DFT results

With r2SCAN+rVV10, we obtain for YPtSb [F-43m] a volume per atom of 24 Å3/atom. As measured, it has a volume of 23.05 Å³/atom (diffraction).